| compound | space group | system | functional | remark | highest optical phonon frequency at Γ [1/cm] | experiment |
|---|---|---|---|---|---|---|
| orthorhombic Mg2Pd2Al | Immm, #71 | - | r²SCAN | without LO-TO splitting | 371 | - |
| c-Zr3N4 | I-43d, #220 | -0.5% equibiaxial strain in (110) | PET-OMat-S (machine-learned potential) | without LO-TO splitting | 638 | - |
| tetragonal Ti2Rh | I4/mmm, #139 | -3.6% (001) biaxial strain, out-of-plane dimension fixed | SG4 | without LO-TO splitting | 376 | - |
| rhombohedral BiAlSb2S6 | R3m, #160 | - | rVV10 | without LO-TO splitting | 336 | - |
| AlB2 | P6/mmm | +2.4% uniaxial strain along [11-20] | MACE-MPA-0 (machine-learned potential) | without LO-TO splitting | 634 | unstrained AlB2 (hexagonal AlB2-type, P6/mmm): highest zone-centre phonon = 980 cm⁻¹ (Raman scattering) |
| monoclinic Bi2GaO4F | C2/m, #12 | - | r²SCAN+D3(BJ) | without LO-TO splitting | 546 | - |
| tetragonal NiAu3 | P4/mmm, #123 | - | GGA-PBEsol | without LO-TO splitting | 218 | - |
| monoclinic CsCl2 | C2/m, #12 | - | HISS | without LO-TO splitting | 494 | - |
| orthorhombic MnFe3Ni2Ge2 | Fmmm, #69 | - | r²SCAN | without LO-TO splitting | 307 | - |
| rhombohedral SiBr3 | R-3, #148 | - | HSE06+D3 | without LO-TO splitting | 554 | - |
| trigonal Ni2Ga2Al | P-3m1, #164 | -0.5% equibiaxial strain in (0001) | PET-OMAD-S (machine-learned potential) | without LO-TO splitting | 365 | - |
| tetragonal Co2NiAl | P4/mmm, #123 | external pressure of 12 GPa | MACE-MPA-0 (machine-learned potential) | doubtful: it relaxed to a cell whose proportions differ from the given one's by over 8%; without LO-TO splitting | 359 | - |
| monoclinic Na2YSbTe4 | P2/m, #10 | - | GGA-PBEsol | without LO-TO splitting | 180 | - |
| HfWSi | Pnma | - | r²SCAN | without LO-TO splitting | 418 | - |
| Fe4Al3Ge | P4/mmm | - | GGA-PBEsol | without LO-TO splitting | 356 | - |
| tetragonal CdSn3S4 | P4/mmm, #123 | same cell size and shape as CdSn3Se4 | r²SCAN | without LO-TO splitting | 232 | - |